Computed values

Experiment gives unstrained NiSi2 (Fm-3m) a volume of 13.17 Å³/atom (diffraction). LDA predicts that NiSi2 (Fm-3m, no. 225) (+1.2% biaxial strain in the (111) plane) has a volume of 12.8 Å³/atom.

PET-OMat-S (machine-learned potential) predicts that LaNiO4 (P-1, no. 2) has a volume of 13.2 Å³/atom.

PBEsol predicts that VMo5 (Cmmm, no. 65) has a volume of 14.9 Å³/atom.

rigid-ion Morse (force field) gives Sr5MgO6 (C2/m, no. 12) (+2% biaxial strain in the (100) plane) a volume of 16.1 Å³/atom.

HSE06 gives PdNiIn2 (Fm-3m, no. 225) a volume of 16.4 Å³/atom.

LDA gives Ca3PbO5 (P-43m) a volume of 15.7 Å³/atom.

r2SCAN gives MAX-phase Nb2GaC (-0.75% biaxial strain in the (0001) plane) a volume of 14.3 Å³/atom.

PBEsol gives AlSc4Zr (P4/mmm, no. 123) a volume of 21.8 Å³/atom.

HSE06 predicts that In4NPAs2 (Amm2, no. 38) has a volume of 24.1 Å³/atom.

PBEsol predicts that PtRh (P-6m2) has a volume of 14.4 Å³/atom.

PET-OMat-S (machine-learned potential) predicts that BaSrPdAg (Amm2) (+1% biaxial strain in the (001) plane) has a volume of 32.4 Å³/atom.

PBEsol gives Sr2Zn4GaSnGe2 (Amm2) a volume of 20.6 Å³/atom.

GFN1-xTB (tight binding) gives Ge3Sn6C (R3m, no. 160) (at 3 GPa) a volume of 24.8 Å³/atom.

r2SCAN+SOC predicts that Ga4NP3 (Pmm2, no. 25) has a volume of 17.7 Å³/atom.

PBEsol predicts that SnPb3STeSe2 (Pmm2, no. 25) has a volume of 28.8 Å³/atom.

HSE06+D3(BJ) gives IF3 (Cmc2_1, no. 36) (at 4 GPa) a volume of 15.1 Å³/atom.